Simulation summary

HSE06 run on monoclinic Pb₄SnSe₅ (space group C2/m) finished: calculated Eg = 0.52 eV
HSE06+D3(BJ) run on gamma-indium monoselenide (space group R3m) finished: calculated Eg = 1.15 eV; vs observed: band gap 1.32 eV (rhombohedral, indirect)
HSE06 run on monoclinic MgHgZnCdTe₄ (space group Cm), -3% (010) biaxial strain, out-of-plane dimension fixed finished: calculated Eg = 1.55 eV
GW (G0W0 from PBE) run on trigonal ordered Mg₀.₂₅Zn₀.₇₅Te (space group P3m1) finished: calculated Eg = 2.26 eV; vs observed: Mg0.25Zn0.75Te (alloy, F-43m): band gap 2.4 eV (UV-vis-NIR transmittance)
DD-r²SCANH run on MgZn2S2Te (space group Imm2), -2.4% uniaxial strain along [100], other dimensions held finished: calculated Eg = 2.43 eV
HSE06 run on Nb3Mo5 (space group Fmmm) finished: calculated Eg = 0.00 eV
HSE06 run on W2Mo2Te7Se (space group Pm) finished: calculated Eg = 1.18 eV
optB86b-vdW run on tetragonal Hf₂Ru (space group P4/mmm), constrained to the Ta₂Ru lattice finished: calculated Eg = 0.00 eV
DD-RSH-CAM run on CdCN2 (space group I-42d) finished: calculated Eg = 5.17 eV
PBE0-1/3+SOC run on tetragonal LaBi₂O₄Br (space group P4/mmm), constrained to the YBi₂O₄Br lattice finished: calculated Eg = 3.07 eV
HSE06 run on tetragonal LaFeGa₅ (space group P4/mmm) (remark: not the ground state; doubtful) finished: calculated Eg = 0.00 eV
DD-RSH-CAM+SOC run on monoclinic Ag₂VPO₆ (space group C2/m), at a pressure of 8 GPa finished: calculated Eg = 4.37 eV
DD-r²SCANH run on cubic Rb₂SBr₆ (space group Fm3̄m) finished: calculated Eg = 3.04 eV
B3PW91 run on rhombohedral Na₃MnH₆ (space group R3̄) finished: calculated Eg = 2.92 eV
HISS run on tetragonal AuGa (space group I4₁/amd) finished: calculated Eg = 0.00 eV; vs observed: AuGa (B31): band gap 0 eV (a metal, no gap)
LDA run on orthorhombic SnSi₅ (space group Imm2), uniaxially strained by -3% along [001] (remark: doubtful: the gap is so narrow that the bands may be crossed or inverted) finished: calculated Eg = 0.04 eV